{"formula": "rock salt europium(II) sulfide", "sg": "Fm3̄m, cubic", "xc": "rVV10", "spin contribution to the Eu magnetic moment [Bohr magnetons]": 6.69}
{"formula": "cerium hexaboride", "sg": "Pm3̄m, cubic", "xc": "PBE+D3", "shear modulus of a randomly oriented polycrystal [GPa]": 124, "Young's modulus of a randomly oriented polycrystal [GPa]": 300, "isotropic Poisson's ratio": 0.215, "elastic constant C11 [GPa]": 501, "elastic constant C12 [GPa]": 12.7, "elastic constant C13 [GPa]": 12.7, "lab value": "C11 473 GPa (single crystal, 200 K, ultrasonic), C12 16 GPa (experiment of Lüthi et al. 1984)"}
{"formula": "Pb₂V₃O₁₈Se₅", "sg": "Pnma, orthorhombic", "xc": "r²SCAN0", "calculated minimum direct band gap [eV]": 5.19}
{"formula": "Sm4GaSbS9", "sg": "Aea2", "xc": "RPBE", "remark": "4f levels left out", "calculated minimum direct band gap [eV]": 2.25, "lab value": "optical gap 2.23 eV (orthorhombic)"}
{"formula": "ZnLi₂Ge", "sg": "F4̄3m, cubic", "xc": "vdW-DF3-opt2", "E_form [eV per atom]": -0.35}
{"formula": "hexagonal gallium(II) sulfide", "xc": "LAK", "elastic constant C33 [GPa]": 64.5, "elastic constant C44 [GPa]": 6.4, "elastic constant C66 [GPa]": 46.7, "lab value": "C33 36 GPa, C44 8 GPa, C66 44.3 GPa (Brillouin scattering by Polian et al.)"}
{"formula": "CuAs2O4", "sg": "P42/mbc", "xc": "HSE06+D3", "unit-cell parameter a [Å]": 8.537, "lattice constant c [Å]": 5.527, "lab value": "a = 8.59, c = 5.57 Å (trippkeite, single crystal, X-ray diffraction)"}
{"formula": "sodium sulphite", "sg": "P3̄, trigonal", "xc": "BEEF-vdW", "E_form [eV per atom]": -1.69, "lab value": "formation enthalpy -1.9015 eV/atom (298 K)"}
{"formula": "Cs2SO4", "sg": "Pnma", "xc": "LDA", "calculated minimum direct band gap [eV]": 5.64}
{"formula": "anglesite (lead(II) sulfate)", "xc": "r2SCAN", "E_form [eV per atom]": -1.59, "lab value": "formation enthalpy -923.1 kJ/mol (anglesite, 298.15 K)"}
{"formula": "alpha-beryllia", "case": "structure from r2SCAN relaxation", "xc": "LC-ωPBE", "calculated E_gap [eV]": 15.32, "lab value": "band gap 10.59 eV (ground-state structure, not zinc-blende; at Γ)"}
{"formula": "alpha-aluminum oxide", "xc": "r2SCAN", "ion-clamped dielectric constant": 3.06, "lab value": "electronic permittivity 3.1 (single crystal, 300 K)"}
{"formula": "nickel orthotellurate", "sg": "R3, rhombohedral", "xc": "optB88-vdW", "mean atomic volume [A^3/atom]": 10.6, "lab value": "volume 10.37 Å³/atom (292 K, diffraction)"}
{"formula": "beta-RuP4", "sg": "P-1", "case": "on the r2SCAN structure", "xc": "QSGW", "calculated minimum direct band gap [eV]": 2.01, "lab value": "band gap 0.64 eV (h, triclinic, powder, 400 to 550 K, thermal gap, twice the resistivity activation energy, resistivity vs temperature)"}
{"formula": "In₂EuAs₂", "sg": "P6₃/mmc, hexagonal", "xc": "HSE06+D3", "magnetic moment [μ_B/atom]": 1.40, "lab value": "saturation moment per atom 1.4 μB (hexagonal, single crystal, in a saturating field, 5 K, SQUID magnetisation)"}
{"formula": "vanadium(III) chloride", "sg": "R3̄, rhombohedral", "xc": "r²SCANh", "calculated minimum direct band gap [eV]": 2.21, "lab value": "VCl3 (R-3): band gap 2.08 eV (film, 1 layer, 4.3 K, scanning tunnelling spectroscopy)"}
{"formula": "trinickel phosphide", "sg": "I4̄, tetragonal", "xc": "AM05", "unit-cell parameter a [Å]": 8.823, "lattice constant c [Å]": 4.318, "lab value": "a = 8.95, c = 4.39 Å (Ni3P type)"}
{"formula": "modified-fluorite ruthenium(IV) oxide", "xc": "r²SCAN+D4", "bulk modulus B_0 [GPa]": 268, "lab value": "bulk modulus 399 GPa (cubic Pa-3)"}
{"formula": "fayalite (ferrous orthosilicate)", "xc": "r²SCAN+D3", "remark": "D3 may have made this false", "mean atomic volume [A^3/atom]": 10.9, "lab value": "volume 11.01 Å³/atom (diffraction)"}
{"formula": "mullite-type Mn₂BiO₅", "xc": "rev-vdW-DF2", "calculated minimum direct band gap [eV]": 0.78, "lab value": "band gap 1.2 eV (approximate value)"}
{"formula": "silver(I) tungstate", "sg": "Pnn2, orthorhombic", "xc": "rVV10", "remark": "without LO-TO splitting", "highest Γ-point phonon frequency [cm-1]": 841, "lab value": "Ag2WO4 (Fd-3m): highest zone-centre phonon 912 cm⁻¹ (powder, micro-Raman)"}
{"formula": "Heusler GaHfNi₂", "xc": "PET-OMATPES (a learned potential that was trained on r²SCAN), at its own relaxed structure and not DFT's", "E_form [eV per atom]": -0.56}
{"formula": "half-Heusler titanium cobalt antimonide", "xc": "RPBE", "unit-cell parameter a [Å]": 5.937, "lab value": "a = 5.883 Å (C1b half-Heusler, X-ray powder diffraction)"}
{"formula": "gamma-cuprous bromide", "sg": "F4̄3m, cubic", "xc": "AM05", "shear modulus of a randomly oriented polycrystal [GPa]": 14.1, "Young's modulus of a randomly oriented polycrystal [GPa]": 38.7, "isotropic Poisson's ratio": 0.371, "elastic constant C11 [GPa]": 60.4, "elastic constant C12 [GPa]": 45.0, "elastic constant C13 [GPa]": 45.0, "lab value": "C11 43.5 GPa, C12 34.9 GPa"}